Computed values

MoAu3 [R-3m] | EAM (force field) | bulk modulus: 151 GPa
K4ZnSb2 [R-3m] | r²SCAN+SOC | formation energy: -0.57 eV/atom
fluorite-type LaH2 [Fm-3m] | HISS | density of states within about 0.4 eV of the Fermi level: 0.240 states/eV per atom
NaRhS2 [R-3m] | PBEsol | bulk modulus: 72 GPa
HgSnS2 [P4/mmm] | PET-OMat-S (machine-learned potential) (remark: doubtful: it includes the strain energy of another functional's geometry) | formation energy: -0.20 eV/atom
ScNbO4 [C2/m] | SevenNet-l3i5 (machine-learned potential) | shear modulus (Hill average): 47.32 GPa | Young's modulus (Hill average): 128.4 GPa | Poisson's ratio (Hill average): 0.356 | longitudinal speed of sound in a polycrystal: 7.339 km/s | transverse speed of sound in a polycrystal: 3.468 km/s | elastic Debye temperature: 479.8 K
TaAuAl [P63/mmc] | r²SCAN-L | formation energy: -0.13 eV/atom
CsLi2Bi [Pmmn] | LDA (remark: doubtful: the gap is so narrow that the bands may be inverted) | hole mass (harmonic mean over directions): 0.168 m_e
CdHOBr [P6_3mc] | r²SCAN+D3(BJ) | volume: 16.0 Å³/atom
Heusler Co2MnGa [Fm-3m] | PBEsol | lowest optical phonon at the zone centre (negative if imaginary): 233.4 cm⁻¹
Cd7STe6 [R-3m] | PET-OMAD-S (machine-learned potential) | volume: 25.8 Å³/atom
BiRhCl6 [C2], fixed BiRhBr6 cell | rVV10 (remark: without LO-TO splitting) | highest zone-center phonon: 282 cm-1
Ta2CB [P-3m1] | HSE06 | calculated band gap: 0.00 eV
Zn2SnGeP4 [I-4] | HSE06 | density: 4.318 g/cm³ | mean distance to the nearest neighbour: 2.374 Å | lattice constant a: 5.571 Å | lattice constant c: 11.05 Å | mean distance from Zn to its 4 nearest neighbours: 2.393 Å
HgZn5Se6 [C222] | PET-MAD-S 1.6 (machine-learned potential) | bulk modulus: 58 GPa
Nb3MoCo2 [Fmm2] | PET-OMat-S (machine-learned potential) (remark: without LO-TO splitting) | highest zone-center phonon: 304 cm-1
Ga2SnSi3O11 [P1] | HSE06+D3(BJ) | bulk modulus: 50 GPa
MgCdZnO3 [P-3m1], ε_[0001] = -1%, uniaxial | r2SCAN | mean transverse strain: 0.284 %
Cs2K2ZnBiP [R3m] | r2SCAN | formation energy: -0.49 eV/atom
CsAgS [P4/nmm] | TASK | electron effective mass: 0.36 m_e
wurtzite SiGe [P6_3mc], pressure: 1 GPa | r2SCAN (remark: without LO-TO splitting) | highest zone-center phonon: 417 cm-1 [observed: Si0.5Ge0.5 (diamond-type random alloy, Fd-3m): highest zone-centre phonon = 490 cm⁻¹ (film, 300 K, Raman scattering)]
MgAuZn2 [I4/mmm], fixed MgPdZn2 cell | LDA | density of states within about 0.2 eV of the Fermi level: 0.273 states/eV per atom | mean Fermi velocity: 9.858 10⁵ m/s
Sc2InAlN4 [Cmmm] | TM | formation energy: -1.20 eV/atom
ZrAg2In [F-43m] | PBEsol | calculated band gap: 0.00 eV